Benchmark for CsLi2(NH2)3 (Cmcm)

Volume
- experiment: 11.04 Å³/atom (diffraction)
- calculated, r2SCAN+rVV10: 10.59 Å³/atom
- calculated, DFT-r2SCAN: 10.93 Å³/atom